With HISS, we obtain for Co1 Ga2 Nb1 in P4/mmm, tetragonal a density of states within about 0.2 eV of the Fermi level of 0.333 states/eV per atom, a spin polarisation near the Fermi level of -46.81 % and a largest spin moment on one atom of 1.464 μB.

With PET-OMat-S+D3(BJ) (machine-learned potential), we obtain for Cd1 Se1 Te2 Zn2 in P3m1, trigonal an energy of formation of -0.4 eV per atom.

Experiment gives K1 O3 Ta1 (Pm-3m) a volume of 12.69 Å³/atom (298 K, diffraction). Calculations on K1 O3 Ta1 in Pm-3m, cubic (relaxed from Pm-3m) with PET-OMAD-S (machine-learned potential) yield a volume of 13 Å³ per atom.

With PET-OMat-S (machine-learned potential), we obtain for Bi1 Co4 In4 Sb3 in P-43m, cubic (+1% uniaxial deformation along [110]) an energy relative to the unstrained cell of 0.532 meV/atom and a uniaxial stress, positive in tension of 0.859 GPa.

Calculations on As1 Cu1 Sn1 in P6_3mc, hexagonal with DFT (PBEsol) yield a bulk modulus of 61 GPa.

Calculations on Al1 C4 Nb1 Ti6 in P-6m2, hexagonal with SOGGA yield a volume of 12 Å³ per atom.

In experiments on Ag2 Ba1 S4 Si1 (I-42m), a = 6.756 Å (single crystal, 277 K, single-crystal XRD). With hybrid DFT (HSE06), we obtain for Ag2 Ba1 S4 Si1 in I-42m, tetragonal a density of 4.545 g/cm³, a mean distance to the nearest neighbour of 2.390 Å, a lattice constant a of 6.763 Å, a lattice constant c of 8.138 Å and a mean distance from S to its nearest neighbour of 2.128 Å.

In the lab, unstrained LiGaTe2 (chalcopyrite, I-42d) shows a band gap of 2.41 eV (single crystal, 298 K). Calculations on LiGaTe2 in P3m1 (on the lattice of LiAlTe2) with DFT (PBEsol) yield a calculated band gap of 0.0 eV.

With optB86b-vdW, we obtain for In4 O8 Sn1 in C2/m, monoclinic (remark: doubtful: it includes the strain energy of another functional's geometry) an energy of formation of -1.7 eV per atom.

Calculations on Cs2AgRhF6 in Fm-3m with DFT (r2SCAN) yield a mean electron mass of 0.97 electron masses.

With SevenNet-0 (machine-learned potential), we obtain for Hg1 Li4 N2 in R-3m, rhombohedral (remark: without LO-TO splitting) a top optical phonon of 636 cm⁻¹.

Calculations on In1 Ti5 in P4/mmm, tetragonal with PET-MAD-S 1.6 (machine-learned potential) (remark: without LO-TO splitting) yield a top optical phonon of 242 cm⁻¹.